Calculated properties

MgHf2N3 (Immm); r2SCAN; formation energy per atom -1.76 eV per atom
HoLuTcH6 (F-43m); r2SCAN; formation energy per atom -0.59 eV per atom
Sn5TeS4 (Cc); r2SCAN; formation energy per atom -0.42 eV per atom
BaAu2SiTe4 (I222); r2SCANh; formation energy per atom -0.66 eV per atom
Ga2SbAs (Pmn2_1); r2SCAN+rVV10; formation energy per atom -0.30 eV per atom
MoGeAs (Pnma); HSE06; formation energy per atom -0.06 eV per atom
Y2SnS4 (R-3m); r2SCAN; formation energy per atom -1.74 eV per atom
FeSc3O6 (Ia-3); r2SCAN+U; formation energy per atom -3.36 eV per atom
Cs2HgGeTe4 (Fddd); r2SCAN+rVV10; formation energy per atom -0.66 eV per atom
Cs2Mo3O10 (C2/c); HSE06; formation energy per atom -2.06 eV per atom; vs expt.: formation enthalpy -3075 kJ/mol (monoclinic, powder, 298.15 K, solution calorimetry)
Mo5GeB2 (I4/mcm); r2SCAN; formation energy per atom -0.32 eV per atom
HZO (Pc); HSE06; formation energy per atom -3.60 eV per atom
magnesium polonide (F-43m); r2SCAN; formation energy per atom -0.78 eV per atom
cesium telluride (Pnma); r2SCAN+rVV10; formation energy per atom -1.26 eV per atom; vs expt.: formation enthalpy -363 kJ/mol (at 298.15 K, by solution calorimetry)
BiZn2AlTe2 (P3m1); r2SCAN+rVV10; formation energy per atom -0.33 eV per atom
Ca2Ni9Al8 (R-3m); r2SCAN; formation energy per atom -0.54 eV per atom